When 1:2 ordered perovskite Ba3MgTa2O9 is calculated with HSE06+D3, the calculated band-gap energy is 5.0 eV. Measurements on NiF2 (P42/mnm) find a band gap of 9.0 eV. We ran B3LYP on rutile-type NiF2 and found that its calculated min. direct gap is 5.64 eV. In experiments on TaC (Fm-3m), the C44 is 190 GPa (B1, single crystal, neutron data). We ran r2SCANh on rock-salt TaC (Fm-3m) and found that its elastic modulus C33 is 786 GPa, its elastic modulus C44 is 197 GPa and its elastic modulus C66 is 197 GPa. As measured, YAg (Pm-3m) has a formation enthalpy of -53.6 kJ/mol, or -0.278 eV/atom. We ran DFT-HSE06 on B2 YAg and found that its enthalpy of formation is -0.3 eV atom⁻¹. Experiment gives IrGe (Pnma) a = 5.6, b = 3.494, c = 6.287 Å (295 K, powder X-ray diffraction, on the paper's own axes). When orthorhombic IrGe (Pnma, #62) is calculated with DFT-PBE, the unit-cell edge length a is 5.597 Å, the unit-cell parameter b is 3.632 Å and the unit-cell parameter c is 6.321 Å. Experiment gives SrO (Fm-3m) a bulk modulus of 91 GPa (NaCl type, mean cation polyhedral modulus, equals crystal's by symmetry). When B1 SrO is calculated with BLYP, the bulk elastic modulus is 81 GPa. We ran HSEsol on β-pyrochlore KOs2O6 and found that its μ_spin(Os) is 1.00 Bohr magnetons. In experiments on Ba2YGaTe5 (Cmc21), the volume is 34.73 Å³/atom (153 K, diffraction). We ran rVV10 on orthorhombic Ba2YGaTe5 (Cmc21, #36) and found that its cell volume per atom is 36 Å3/atom. In experiments on BaIn2O4 (P21/c), the band gap is 2.8 eV (monoclinic, powder, diffuse reflectance). When monoclinic BaIn2O4 (P21/c, #14) is calculated with LAK, the calculated min. direct gap is 1.95 eV. As measured, USi2 (I41/amd) has a volume of 18.14 Å³/atom (diffraction). We ran RPBE on ThSi2-type USi2 and found that its cell volume per atom is 18 Å3/atom. Experimentally, SnS2 (P-3m1) has a = 3.65, c = 5.88 Å (hexagonal). When 2H-SnS2 (P-3m1, #164) is calculated with MS2, the unit-cell edge length a is 3.680 Å and the unit-cell parameter c is 6.493 Å. When CdSnP2 (I-42d) is measured, the formation enthalpy is -0.233 eV/atom. We ran DFT-PBEsol on CdSnP2 chalcopyrite and found that its enthalpy of formation is -0.1 eV atom⁻¹. When La2MgTiO6 (P21/c) is measured, the volume is 12.10 Å³/atom (diffraction). We ran rev-vdW-DF2 on double perovskite La2MgTiO6 and found that its cell volume per atom is 12 Å3/atom. As measured, Ni (Fm-3m) has a saturation moment per atom of 0.616 μB (fcc, ground state, T = 0). We ran BEEF-vdW on face-centered cubic Ni and found that its net magnetization is 0.7 μB/atom. We ran optB88-vdW on C14 ScMn2 (P63/mmc, #194) and found that its enthalpy of formation is -0.2 eV atom⁻¹. When Bi4Ge3O12 (I-43d) is measured, the volume is 15.22 Å³/atom (diffraction). When cubic Bi4Ge3O12 (I-43d, #220) is calculated with r2SCAN0, the cell volume per atom is 15 Å3/atom.